DFT results

GW (G0W0@HSE06) gives CsIF6 [R-3] (+2% biaxial strain in the (10-10) plane, other dimensions held) a calculated minimum direct energy gap of 7.482 eV.

HSE06 hybrid DFT predicts that GaAl2NP2 [Cm] has a calculated minimum direct energy gap of 1.212 eV and a hole effective mass (harmonic mean over directions) of 0.458 m_0.

DD-RSH-CAM predicts that ordered Sr0.5Ca0.5S [R-3m] has a calculated minimum direct energy gap of 4.750 eV.

B1WC predicts that GaAlBP3 [P3m1] has a calculated minimum direct energy gap of 2.087 eV.

HISS+SOC predicts that RbAgCaH4 [I4mm] has a calculated minimum direct energy gap of 3.548 eV.

DFT (PBEsol) gives SrCu2SiSe2Te2 [C2] (same cell size and shape as BaCu2SiSe2Te2) a calculated minimum direct energy gap of 1.115 eV.

HISS predicts that Sn2Pb3S3Se2 [R-3m] has a calculated minimum direct energy gap of 0.447 eV.

evGW0@r²SCAN gives ZrGeO4 [I4_1md] (same cell size and shape as ZrPbO4) a calculated minimum direct energy gap of 2.575 eV.

In experiments on SrNbNO2 (alloy, I4/mcm), the band gap is 1.9 eV (optical absorption edge). DD-r²SCANH gives SrNbNO2 [P4mm] a calculated minimum direct energy gap of 3.747 eV.

HISS predicts that AgPbSeF [P4/nmm] (-1.5% biaxial strain in the (001) plane, other dimensions held) has a calculated minimum direct energy gap of 2.792 eV.

TASK gives Be2Ge2P3Sb [C2] a calculated minimum direct energy gap of 1.314 eV.

PBE0 predicts that ordered Ge0.75Sn0.25C [P-6m2] has a calculated minimum direct energy gap of 2.148 eV.

PBEsol+D4+SOC gives KTe [Pbam] a calculated minimum direct energy gap of 0.801 eV.

evGW@r²SCAN predicts that AlIn3Ge2S2 [C2] (on the lattice of AlIn3Si2S2) has a calculated minimum direct energy gap of 1.353 eV.

LAK predicts that Rb2NaAgTiS4 [C222] has a calculated minimum direct energy gap of 2.175 eV.

DFT (PBEsol) gives CsLi2BiBr6 [R-3] (+1% biaxial strain in the (10-10) plane, other dimensions held) a calculated minimum direct energy gap of 3.385 eV.

DD-PBE0 gives NaBaSF [P4/nmm] a calculated minimum direct energy gap of 5.311 eV.

CAM-B3LYP gives HgCN2 [P2_1/c] ((010) biaxial strain, ε = -3%) a calculated minimum direct energy gap of 6.166 eV.

DD-PBE0 predicts that KNa2VO4 [I-42m] (under 5 GPa) has a calculated minimum direct energy gap of 7.590 eV.

HSE06 hybrid DFT predicts that LiTlI2 [Cmcm] has a calculated minimum direct energy gap of 3.839 eV and a hole effective mass (harmonic mean over directions) of 0.522 m_0.

DSH gives ordered Mg0.6Zn0.4O [C2/m] ((010) biaxial strain, ε = +0.75%) a calculated minimum direct energy gap of 6.285 eV.

HSE06+D3 predicts that ordered AlSI0.5Br0.5 [Cm] (under +1.2% shear between [010] and [100]) has a calculated minimum direct energy gap of 2.846 eV, a strain energy of 0.067 meV atom⁻¹ and a σ_shear of 0.064 GPa.

vdW-DF predicts that Rb2HfI6 [R-3] has a calculated minimum direct energy gap of 2.184 eV.

mBJ gives GaAl2As2Sb [I-4m2] a calculated minimum direct energy gap of 1.695 eV.